Calculated properties

| Compound | Space group | System | Theory | Remark | Result | experiment |
|---|---|---|---|---|---|---|
| Pd2AuIn2 | P4/mbm | (100) facet, slab thickness = 11.1 Å | v2-sregTM | - | density of states within about 0.2 eV of the Fermi level 0.366 states/eV per atom | - |
| Ti4Nb4Zn | I4/mmm | (100) facet, slab thickness = 14.0 Å | r2SCAN | - | density of states within about 0.2 eV of the Fermi level 1.219 states/eV per atom | - |
| HfZrN | P3m1 | (11-20) facet, slab thickness = 8.1 Å | r2SCAN | - | mean distance to the nearest neighbour 2.148 Å; distance between the film's outermost nuclei 6.476 Å; shortest distance between two atoms 2.068 Å | - |
| L12 TiIr3 | Pm-3m | - | OFR2 | - | volume 14.2 Å³/atom | volume = 14.21 Å³/atom (diffraction) |
| ramsdellite TiO2 | Pnma | Se substituting for Ti, 1 in 8 | MACE-MPA-0+D3(BJ) (machine-learned potential) | - | substitution energy 7.42 eV | - |
| LaRhGeO | P4/nmm | (100) facet, slab thickness = 8.2 Å | MACE-MPA-0 (machine-learned potential) | - | surface energy 1.21 J/m2 | - |
| BaCu2S2 | Pnma | (001) surface, 15.3 Å film | r2SCAN | - | mean distance to the nearest neighbour 2.433 Å; distance between the film's outermost nuclei 13.69 Å; shortest distance between two atoms 2.216 Å | - |
| InSnTe | - | nanosheet | HSE06 | - | ionization energy 5.10 eV | - |
| La2Pt4Ga3Si | C222 | neutral Pt monovacancy (V_Pt) (site 3 of 3), 30-atom supercell | r2SCAN | - | mean outward shift of the defect site's first shell of neighbours -0.125 Å; largest shift of a host atom 0.390 Å | - |
| In6AlP5Sb2 | R3m | S substituting for P (site 2 of 5), 20% S | r2SCAN | - | lattice constant a 4.318 Å; lattice constant c 72.16 Å; mean distance from the doped site to its 4 nearest neighbours 2.545 Å; change in volume per atom 0.975 % | - |
| LaBS3 | C2/m | - | revM11 | - | computed widest gap near the Fermi level 8.250 eV; computed gap between filled and empty levels 8.250 eV | LaBS3 (Pna21): band gap = 2.9 eV (powder, diffuse reflectance) |
| Nb5MoC3N3 | P3m1 | neutral Nb vacancy (site 1 of 5), 48-atom cell, from the pure elements | PBEsol | - | formation energy 3.50 eV | - |
| Hf3Zr2S9Te | - | Sb substituting for S (site 3 of 9) in a sheet, 1 in 18 | optB88-vdW | doubtful | work function 5.56 eV | - |
| ZrTi3Se8 | - | sheet | HSE06 | - | computed widest gap near the Fermi level 0.374 eV; computed gap between filled and empty levels 0.374 eV | - |
| U3Fe2NiAl3 | P-62m | Zn substituting for Al (Zn_Al), on 1 of 9 sublattice sites | r2SCAN | doubtful: it includes the strain energy of another functional's geometry | substitution energy 0.65 eV | - |
| HfNb2Ga3 | P2/m | - | HSE06 | - | volume 16.9 Å³/atom | - |